Calculated properties

HfZrO4 (Pc), ε_biax = +2% in the (100) plane; GW (G0W0@PBE); calculated E_g 5.31 eV
SnSi5C6 (P3m1), -3.6% biaxial strain in the (10-10) plane; HSE03; calculated E_g 0.82 eV
Pb2ZrTiO6 (P4/mmm); LDA; calculated E_g 1.60 eV
α-SnS (Pnma); GW (G0W0@PBEsol); calculated E_g 1.07 eV [expt.: band gap = 1.1 eV (herzenbergite, indirect)]
YNbO4 (I-4m2), at 8 GPa; PBEsol; calculated E_g 1.97 eV [expt.: YNbO4 (monoclinic fergusonite, C2/c) at ambient pressure: band gap = 4.56 eV (powder, 300 K, diffuse reflectance)]
Ba2ZrTiO6 (Pmm2), space group Pmm2 prior to optimization; PBE; calculated E_g 2.36 eV [expt.: Ba2ZrTiO6 (alloy, Pm-3m): band gap = 3.3 eV (diffuse reflectance)]
ScGaN2 (R-3m); LDA; calculated E_g 1.35 eV
Ru2GeSi (Pmn21), +1% biaxial strain in the (001) plane; PBEsol; calculated E_g 0.00 eV [expt.: unstrained RuSi0.5Ge0.5 (alloy, P213): band gap = 0.2 eV (electrical transport)]
TaNb5N6 (Pmm2), +2% [100] uniaxial strain, lateral dimensions fixed; PBEsol; calculated E_g 0.00 eV
Ag3In (P-3m1); WC; calculated E_g 0.00 eV
SnPbGe2 (P-4m2), uniaxially strained by +1.5% along [100]; PBE+D3(BJ); calculated E_g 0.00 eV
wurtzite CdSe (P63mc); GW (G0W0@PBEsol); calculated E_g 1.29 eV [expt.: band gap = 1.7 eV (hexagonal)]
hcp Cd (P63/mmc), at 4 GPa; LDA; calculated E_g 0.00 eV [expt.: Cd (P63/mmc) at ambient pressure: band gap = 0 eV (a metal, no gap)]
Ba2TiSnO6 (P4/mmm); LDA; calculated E_g 2.02 eV
SbSeBr (Pnma); HSE06@PBE; calculated E_g 1.75 eV [expt.: band gap = 1.84 eV (SbSI type)]
Ga7AlN8 (P3m1), -1% biaxial strain in the (0001) plane; PBEsol+D3(BJ); calculated E_g 2.20 eV